Simulation summary

Formula & Space group & measured & Theory & Atomic volume [Å3/atom] \\
\hline
ITl & Fm-3m, #225 & ITl (Pm-3m): volume = 36.99 Å³/atom (diffraction) & PBE & 45.2 \\